Formula  Space group  Case  Method  Remark  Result  lab value
hexagonal Na$_{3}$Bi (10$\bar{1}$0)  P6$_{3}$/mmc, no. 194  film thickness 9.4 Å  LAK  -  theoretical energy band gap 0.00 eV  Na3Bi (bilayer (two triple layers), (001) oriented, P63/mmc): band gap 0.41 eV (few layers, film, 2 layers, 5 K, scanning tunnelling spectroscopy)
ordered SnS$_{1.5}$Se$_{0.5}$  P1, no. 1  -  PBEsol  -  V/N 28.4 Å³ per atom  -
ordered LiCl$_{0.5}$Br$_{0.5}$  P4/mmm, no. 123  neutral interstitial H atom ($\mathrm{H_{i}}$), 32 atoms per supercell, pure elements as reference  PET-OMat-S+D3(BJ) (machine-learned potential)  -  formation energy E$_{f}$ 2.56 eV  -
TaNb$_{2}$V$_{3}$N$_{6}$  P$\bar{6}$m2, no. 187  -  PET-OMAD-S (machine-learned potential)  -  E$_{f}$ -1.32 eV/atom  -
CuO  P42/mmc  -  PBE  -  DOS near E$_{F}$ (about ±0.2 eV) 0.554 states/eV per atom; mean Fermi velocity ⟨v$_{F}$⟩ 2.984 10⁵ m/s  -
CdIn$_{3}$ (0001)  P6$_{3}$/mmc, no. 194  film thickness 8.1 Å  PBE  -  E$_{vac}$ − E$_{F}$ 3.90 eV  -
NbWS2Se2  Cm  -  MS2  -  theoretical energy band gap 0.00 eV  -
greenockite (CdS)  -  (11$\bar{2}$0)-oriented surface, film thickness 8.3 Å  LAK  -  theoretical energy band gap 2.49 eV  bulk CdS (hexagonal, P63mc): band gap 2.42 eV
HfPtS$_{2}$Se$_{2}$  Pm, no. 6  Sb at the Se position (SbSe) (next to 2 Hf and 1 Pt), site fraction 1/8  LAK  doubtful: it includes the strain energy of another functional's geometry  substitution energy E$_{sub}$ 1.81 eV  -
TaMo$_{3}$S$_{6}$Te$_{2}$  P$\bar{6}$m2, no. 187  Sb at the Te position (SbTe), site fraction 1/6  PBE+D3(BJ)  -  lattice parameter along the a axis 3.247 Å; cell parameter along the c axis 25.06 Å; average of the 3 shortest interatomic distances from the doping site 2.792 Å; relative change in mean atomic volume -0.395 %  -
CdHgZnTe$_{3}$ (010)  Imm2, no. 44  film thickness 4.6 Å  PBE  -  E$_{vac}$ − E$_{CBM}$ 3.70 eV  -
In3P2As  P3m1  neutral In vacancy (next to 1 As and 3 P), 24-atom cell, from the pure elements  PBEsol  doubtful  formation energy E$_{f}$ 3.76 eV  -
MgZrSb$_{2}$  R$\bar{3}$m, no. 166  -  PBEsol  -  lattice parameter along the a axis 4.034 Å; cell parameter along the c axis 21.28 Å  -
In$_{4}$GaAs$_{2}$Sb$_{3}$  Cm, no. 8  neutral In monovacancy (VIn) (next to 1 As and 3 Sb), simulation box of 30 atoms  r2SCAN  doubtful: the moment doesn't fit the electron count, so bands are partly filled on this k-mesh  net spin magnetisation per cell 0.583 μB; maximum local spin moment 0.116 μB  -
ordered Ga$_{0.5}$Al$_{0.5}$N  P3m1, no. 156  -  r2SCAN  doubtful: it includes the strain energy of another functional's geometry  E$_{f}$ -1.10 eV/atom  -
SnPbO$_{2}$  P4/nmm, no. 129  two-dimensional crystal, 1L  rev-vdW-DF2  -  mean NN distance 2.277 Å; vertical height h between the lowest and highest atoms 2.409 Å; lattice parameter along the a axis 3.895 Å  -
1T-NbS2  P-3m1  sheet, 3 layers  optB88-vdW  -  E$_{vac}$ − E$_{F}$ 5.63 eV  -
B$_{2}$NP (11$\bar{2}$0)  R3m, no. 160  film thickness 8.7 Å  HSE06@PBE  -  theoretical energy band gap 1.11 eV  -
ordered SrSe$_{0.25}$S$_{0.75}$  Pm$\bar{3}$m, no. 221  -  PBE  -  mean clamped-ion dielectric constant 4.783; orientationally averaged refractive index in the long-wavelength limit 2.187; birefringence n$_{∥}$ − n$_{⊥}$ relative to the optic axis 0.000  -
Sn$_{4}$As$_{3}$ (10$\bar{1}$1)  R$\bar{3}$m, no. 166  film thickness 3.6 Å  PBE  -  E$_{vac}$ − E$_{F}$ 4.39 eV  -
ordered Ga$_{0.2}$Al$_{0.8}$P  I$\bar{4}$, no. 82  -  PBEsol  -  E$_{f}$ -0.54 eV/atom  -
vacancy-ordered double perovskite Cs$_{2}$SnBr$_{6}$  Fm$\bar{3}$m, no. 225  Se at the Br position (SeBr), 4.17% Se-doped  PBEsol  -  net spin magnetisation per cell 0.999 μB; maximum local spin moment 0.449 μB  -
ScAlO3  R32  Zn substituting for Al, 1 in 8  PBEsol  -  net spin magnetisation per cell 0.998 μB; maximum local spin moment 0.098 μB  -
MgPbO2  P4/nmm  (100) surface, 8.0 Å film  PET-OMAD-S+D3(BJ) (machine-learned potential)  -  surface energy 1.41 J/m^2  -